Compound  Symmetry  System  Theory  Volume per atom [Å³ per atom]  experiment
Al2NP  R3m  biaxially strained by -3.6% in the (0001) plane  LDA  14.0  -
ordered CaGa0.5Al0.5  Cmcm  -  r2SCAN  24.6  -
AuHfNb2  P4/mmm  -  r2SCAN  18.7  -
In3Pd2Pt  P-3m1  -  HSE12s  17.5  -
BiZr2  I4/mmm  -  PBEsol  23.1  -
ordered GaP0.25As0.25Sb0.5  Pmm2  -  PBEsol  24.8  -
AlTa2W  P42/mmc  -  PET-OMAD-S (machine-learned potential)  16.4  -
γ-BrCu  F-43m  -  PET-MAD-S 1.6 (machine-learned potential)  22.5  volume 23.03 Å³/atom (diffraction)
MoNiRu  P-6m2  -  SCAN+rVV10  13.2  -
CuInNb4  I422  -  MACE-MPA-0 (machine-learned potential)  18.0  -
ordered Ti2Ga0.5In0.5  P-6m2  -  r2SCAN  17.2  -
PbLaO2Br  I4mm  -  PET-OMAD-S (machine-learned potential)  21.3  -
VSb2  I4/mcm  -3% biaxial strain in the (110) plane  LDA  18.4  unstrained VSb2 (I4/mcm): volume 20.18 Å³/atom (293 K, diffraction)
O8Sr6Zr  Fm-3m  -  r2SCAN  17.4  -
ordered K0.5Na0.5CuSe  P-3m1  -  PBEsol  21.6  -
Br6CsMgSb  P312  under 1.5 GPa pressure  PET-OMat-S (machine-learned potential)  36.8  -
LuZr4  I4/m  -  PET-OMat-S (machine-learned potential)  24.1  -
CaF2-type NiSi2  -  -  HSE06  13.0  volume 13.17 Å³/atom (diffraction)
CuIn2LiSeTe3  Cm  -  r2SCAN  29.9  -
BaO3Zn2  Immm  -  PBEsol  13.1  -
delafossite AgAlO2  R-3m  biaxially strained by +2.4% in the (10-10) plane  PET-OMAD-S (machine-learned potential)  11.4  unstrained AgAlO2 (P63/mmc): volume 11.09 Å³/atom (diffraction)
AsIn6NP4  R3  biaxially strained by +1% in the (0001) plane  GFN1-xTB (tight binding)  25.3  -
ZrCoCuZn  F-43m  -  HSE06  15.0  -
Hf2S4Se4TaW  C2/m  -  r2SCAN+D3(BJ)  21.6  -